Calculated properties

Pd5Au4Ag2 (P-1), (010) surface, 4.8 Å film / HSEsol / calculated E_g: 0.0 eV
ordered Mg0.4Hg0.4Zn0.2S (Cm), neutral Hg_S (next to 1 Hg and 3 Mg), 30-atom supercell, referenced to the pure elements / SCAN+rVV10 (remark: doubtful: the cell isn't fully relaxed) / defect formation enthalpy ΔH_f: 3.8 eV
ZrMnGe (Pnma), (010) surface, 7.4 Å film / DFT (r2SCAN) (remark: doubtful) / E_vac − E_F: 4.1 eV
MnP2Rb2S6 (P2_1/c) / hybrid DFT (HSE06) / net spin moment: 0.5 μB per atom
BiHf2Sb5 (Cm) / PET-OMat-S (machine-learned potential) / volume per atom: 26 A^3/atom
(010) BaHfSe3 surface (Cmcm), t_film = 10.7 Å / hybrid DFT (HSE06) / mean nearest-neighbour distance: 2.715 Å / film thickness (nucleus to nucleus): 8.313 Å / shortest interatomic contact: 2.516 Å
In2Al2AsSb3 (Cm) / r²SCAN0 / calculated largest E_g near the Fermi energy: 0.923 eV / calculated energy separation between the highest filled and lowest empty states: 0.923 eV
TiMo5IrAg (Pmm2), Pb substituting for Ag, 1 in 4 / TM / density of states within about 0.4 eV of the Fermi energy: 0.985 states/eV per atom
Mg2Mo3O8 (P63mc) / DFT (PBEsol) (remark: doubtful: this method may have relaxed the cell to another structure than the given one) / cell parameter a: 5.745 Å / c: 10.33 Å [expt.: a = 5.763, c = 9.877 Å (293 K, diffraction)]
N2PSbTi4 (P-6m2), neutral Sb_P, calculated in a cell of 32 atoms / optB88-vdW / density of states within about 0.4 eV of the Fermi energy: 0.512 states/eV per atom
CuS4SbSn (Imma), P_Sb, site fraction 1/4 / DFT (PBEsol) / density of states within about 0.4 eV of the Fermi energy: 0.225 states/eV per atom
Co3Ni2Ru2 (R3m) / DFT (r2SCAN) / net spin moment: 1.2 μB per atom
ordered InSn0.5Ge0.5Te2 (P2/m) / HSE12s+SOC / density of states within about 0.4 eV of the Fermi energy: 0.344 states/eV per atom
Co3NbRu3Ta (P-4m2) / DFT (r2SCAN) / cell parameter a: 3.768 Å / c: 7.440 Å
Ca5Cu2In (Fmmm) / DFT (r2SCAN) / density of states within about 0.4 eV of the Fermi energy: 0.618 states/eV per atom
CsHfTe5U (Pmma) / DFT (PBEsol) / density of states within about 0.4 eV of the Fermi energy: 0.852 states/eV per atom / near-E_F spin polarization: 71.82 % / max. atomic spin moment m_s: 1.913 Bohr magnetons
FeNbTa2Zr2 (C2/m) / BEEF-vdW / volume per atom: 19 A^3/atom
Mn2S6Ta (C2/m) / PBEsol+SOC (remark: doubtful: the k-mesh, or the interpolation on it, may be too coarse) / net spin moment: 0.6 μB per atom
FeCo2Ge2 (Pmma) / HSE12 / density of states within about 0.4 eV of the Fermi energy: 0.186 states/eV per atom / near-E_F spin polarization: 30.58 % / max. atomic spin moment m_s: 3.236 Bohr magnetons
Mg3PtPd, (001) film, about 9 Å thick ({110} on the underlying tetragonal axes), with Ag for the outermost Mg / HSE12s / density of states within about 0.2 eV of the Fermi energy: 0.260 states/eV per atom
LiO7P2Ti (P2_1), As_P (site 2 of 2), site fraction 1/8 / DFT (PBEsol) / calculated largest E_g near the Fermi energy: 2.077 eV / calculated energy separation between the highest filled and lowest empty states: 0.000 eV
(001) GaPt2Si surface (P2_1/m), t_film = 6.2 Å / MS1 / E_vac − E_F: 3.9 eV
Sc4AgAl3 (Pmmm), Zr substituting for Sc (next to 8 Al), 1 in 16 / DFT (r2SCAN) / substitutional energy: 0.3 eV
Au2Sc2Zn3, film with its surfaces parallel to the (100) planes, thickness ≈ 9 Å, indices referred to the ordered cell, Ag substituted for the outermost Au / DFT (PBEsol) / calculated E_g: 0.0 eV